SnGe2C3Si2 in P1
functional: PET-OMat-S (machine-learned potential)
volume per atom: 14.6 A^3/atom

Cu5Al4 in I4/mmm, -3% uniaxial strain along [100], other dimensions held
functional: r2SCAN
density of states N(E) averaged over approximately EF ± 0.2 eV: 0.274 states/eV per atom
elastic strain energy: 8.026 meV/atom
uniaxial stress σ (positive in tension): -7.083 GPa

CuIn₃O in P4/mbm
functional: MACE-MPA-0 (machine-learned potential)
remark: doubtful: it relaxed to a cell whose proportions differ from the given one's by over 8%; without LO-TO splitting
ω_max(Γ): 668 cm⁻¹

Ac₂NaOsSe₆ in Fm3̄m
functional: TPSS
density of states N(E) averaged over approximately EF ± 0.2 eV: 0.979 states/eV per atom

AlFe₂Mn in P4/mmm, with the lattice vectors of MnFe₂Ga
functional: PBEsol+DMFT
max. long-lived d moment (PM state): 2.324 μ_B
largest instantaneous d-electron local moment: 2.837 μ_B

Br₂IRb in R3̄m
functional: PBEsol
elastic stiffness constant C44: 0.03 GPa

C₄O₂S₄ in P2₁/c
functional: r2SCAN+D3(BJ)-ATM
computed lowest direct band-gap energy E_dir: 2.733 eV

Cd₂Fe₃Ti in P4/mmm
functional: PBEsol
volume per atom: 14.4 A^3/atom

CoPt₄ in I4/mmm
functional: MACE-MPA-0 (machine-learned potential)
lowest ω_opt(Γ) (< 0 if imaginary): 65.95 cm⁻¹

C₃H₁₂GaN in R3m
functional: HSE06+D3
remark: doubtful
harmonic average of the effective mass of holes over crystal directions: 2.349 mₑ

Ge₃La₄Se₃Y₂ in C2/m
functional: r2SCAN+SOC
volume per atom: 28.5 A^3/atom

CoNi₈Pd₄ in C2/m
functional: MACE-MPA-0 (machine-learned potential)
VRH shear modulus G: 78.50 GPa
Hill Young's modulus EH: 206.8 GPa
VRH Poisson's ratio: 0.318
vL (polycrystal): 5.472 km/s
aggregate shear-wave velocity VS: 2.829 km/s
ΘD (elastic): 407.1 K

Cd₆Pb₂SSe₄Te₃ in Fmm2
functional: HSE06
computed lowest direct band-gap energy E_dir: 1.629 eV

Ba4W2SO7 in C2/m
functional: r2SCAN
volumetric mass density: 7.476 g/cm3
mean NN distance: 2.237 Å
length of lattice vector a: 5.898 Å
lattice constant b: 13.61 Å
length of lattice vector c: 5.888 Å
∠(a, c) of the conventional cell: 94.45 °

Se₆Ti₂W in P6̄m2
functional: r2SCAN+rVV10
volume per atom: 22.3 A^3/atom

Al₃Hf₂Zr₂ in P6/mmm
functional: N12-SX
computed bandgap: 0.00 eV

orthoenstatite MgO₃Si, under +4.5% shear between [010] and [001]
functional: PBEsol
elastic strain energy: 5.054 meV/atom
shearing stress: 3.439 GPa

Cr2CN in Pmmn
functional: PBEsol
volume per atom: 8.0 A^3/atom

tetradymite-type Sb₂SeTe₂
functional: M05
computed lowest direct band-gap energy E_dir: 1.093 eV
experiment: band gap 0.34 eV (296 K, optical transmission)

Cd₄CeLa₃Pd₈ in R3̄m
functional: r2SCAN
volume per atom: 21.8 A^3/atom

AlFeMgNb in F4̄3m, with the lattice vectors of MgNbRuAl
functional: N12
computed bandgap: 0.50 eV

Ni₂PtSc₄Sn in R3̄m, with the lattice vectors of Sc₄PtNi₂Ga
functional: r2SCAN
bulk modulus K: 139 GPa

HgS₂SeZn₂ in R3m
functional: r2SCAN
average electron effective mass: 0.09 mₑ

Al₇Ir₅ in P3m1
functional: SevenNet-0 (machine-learned potential)
ΔHf: -0.56 eV/atom